First-principles data

Formula & Space group & Method & Result & experiment \\
\hline
cubic Nb3Tc & Fm-3m, no. 225 & r²SCAN & formation energy per atom -0.21 eV atom⁻¹ & - \\
CoFeIn2GaO7 & P63mc & r²SCAN+U & formation energy per atom -1.82 eV atom⁻¹ & - \\
orthorhombic carbon monoxide (CO) & Pnma, no. 62 & r²SCAN+rVV10 & K_0 4 GPa & CO (P63/mmc): bulk modulus = 1.338 GPa (single crystal, 67.6 K, adiabatic) \\
orthorhombic Cs2BaTe2 & Ibam, no. 72 & r²SCAN+rVV10 & cell volume per atom 55.9 Å^3/atom & - \\